[r²SCAN+rVV10] BaZnGe (P63/mmc) (remark: doubtful: it includes the strain energy of another functional's geometry): formation energy per atom = -0.60 eV per atom
[PET-MAD-S 1.6 (machine-learned potential)] half-Heusler MgPtSn: frequency of the lowest Γ-point optical mode (negative values denote imaginary frequencies) = 131.9 1/cm
[GGA-PBEsol] BaGe2MgPt (I-4m2, no. 119): C33 = 108.6 GPa, C44 = 50.09 GPa, direction-averaged Drude plasma frequency = 4.038 eV, basal-plane Drude plasma energy ħω_p = 4.124 eV, c-axis Drude plasma frequency = 3.861 eV, orientation-averaged ρλ product = 18.98 10⁻¹⁶ Ω m²
[r²SCAN-L] Ta5VC3 (P3m1): computed band gap Eg = 0.00 eV
[DFT-LDA] NaCl-type MgTe, (001) plane strained biaxially by +0.5%: atomic volume = 25.1 A^3/atom [lab value: unstrained MgTe (P63mc): volume = 33.00 Å³/atom (diffraction)]
[optB88-vdW] Hg3SbS4 (P-43m) (remark: without LO-TO splitting): maximum zone-center phonon frequency (no LO-TO splitting) = 208 1/cm
[HSE] O4PbSi (P-42_1m, no. 113), at the lattice parameters of SnSiO4: computed minimum direct band gap = 2.598 eV
[OFR2] CrSbF6 (R-3), +3% shear strain between [1-100] and [0001]: largest local magnetic moment (spin contribution) = 2.816 μ_B